Crystal  Space group  Case  experiment  Method  Remark  Result
ordered SmAgZn0.5Hg0.5Ga2  C222  -  -  rVV10+U  -  net magnetization 1.24 μ_B/atom
ZnSiSe3  R-3  -  -  DFT (LDA)  doubtful: it relaxed to a cell whose proportions differ from the given one's by over 8%  C33 61.33 GPa; C44 10.50 GPa; Poisson's ratio (Hill) 0.327
BaSrLi  I4mm  -  -  HISS  -  electronic DOS in a window of about ±0.2 eV centered on the Fermi energy 1.059 states/eV per atom
GaAl2B2As5  Imm2  -  -  PET-OMAD-S (machine-learned potential)  -  ΔHf -0.09 eV atom⁻¹
InGa5N6  P3m1  -  -  DFT-HSE06  -  mean atomic volume 12.0 Å³ per atom
K2GaF5  P4/mmm  -  -  SG4  -  mean atomic volume 17.5 Å³ per atom
Ba3HfZr2O9  P-3m1  -  -  DFT-PBEsol  -  CBM effective mass 0.48 m_0
ordered In0.5Al0.5P0.5Sb0.5  P3m1  -  -  DFT-r2SCAN  -  lowest ω_opt(Γ) (< 0 if imaginary) 52.23 cm⁻¹; Tr(κL)/3 at 300 K 33.29 W/m·K; κ_lat ⊥ c at 300 K 35.05 W/m·K; lattice thermal conductivity κL along c at 300 K 29.79 W/m·K; mean κ_lat of the monoisotopic crystal at T = 300 K 33.55 W/m·K
Cs2HgTe  Fm-3m  -  -  PET-OMat-S (machine-learned potential)  -  mean atomic volume 47.5 Å³ per atom
CaAgAs  F-43m  -  CaAgAs (P-62m): volume 21.32 Å³/atom (diffraction)  r2SCAN+D3(BJ)  -  mean atomic volume 22.8 Å³ per atom
NbRu2CN2  Amm2  -  -  DFT-HSE06  -  electronic DOS in a window of about ±0.2 eV centered on the Fermi energy 0.286 states/eV per atom
LaPtPdIn  R3m  -  -  DFT-r2SCAN  -  ΔHf -0.94 eV atom⁻¹
BaSrZnO2Br2  Cm  -  -  DFT-r2SCAN  -  highest zone-center phonon frequency of the computed cell 690.4 cm⁻¹; formation energy referenced to the C2/m phases of Ba2ZnO2Br2 and Sr2ZnO2Br2 6.601 meV per atom
Nb5Fe  P4/mmm  -  -  r2SCAN+rVV10  -  electronic DOS in a window of about ±0.4 eV centered on the Fermi energy 0.991 states/eV per atom; spin polarisation of the electronic states near the Fermi level 7.25 %; highest spin magnetic moment among all atomic sites 2.016 μ_B
NaAgF6  R-3  +1% uniaxial strain along [1-100]  -  GW (G0W0 from HSE06)  -  calculated energy band gap 6.08 eV
L12 Pt3In  Pm-3m  +1.5% uniaxial strain along [111]  -  optB88-vdW  -  lowest ω_opt(Γ) (< 0 if imaginary) 88.15 cm⁻¹
MgAlAsO  Pca21  -  -  DFT-r2SCAN  -  theoretical density 3.551 g/cm^3; mean nearest-neighbour distance 2.039 Å; unit cell dimension a 6.262 Å; unit-cell edge length b 7.087 Å; c-axis length 5.993 Å; avg. NN distance (Al) 1.826 Å
Rb2NaMgF6  Fm-3m  -  -  PET-MAD-S 1.6 (machine-learned potential)  without LO-TO splitting  highest-frequency Γ mode without LO–TO splitting 431 cm⁻¹
ordered In0.25Al0.75P0.75Sb0.25  P3m1  -  -  GW (G0W0 from r2SCAN)  -  calculated direct gap Eg,dir 1.328 eV
Ta2S5  C2/m  -  -  DFT-PBEsol  -  lowest ω_opt(Γ) (< 0 if imaginary) -88.51 cm⁻¹
ordered RbLiCdSe0.5S1.5  C2  -  -  DFT-PBEsol  -  static k value 11.3
FePt2Pd  P4/mmm  -  -  DFT-PBEsol  not the ground state  ΔHf -0.17 eV atom⁻¹
Rb2Cs2OBr2  I4/mmm  -  -  revTPSS  -  mean atomic volume 42.0 Å³ per atom
Zn3Sc2Os  P4/mmm  -  -  SevenNet-0 (machine-learned potential)  -  C44 30.86 GPa; Poisson's ratio (Hill) 0.378; polycrystalline longitudinal elastic wave velocity vl 4.126 km/s; transverse wave speed cT in a polycrystalline solid 1.830 km/s; elastic Debye temperature θD 240.3 K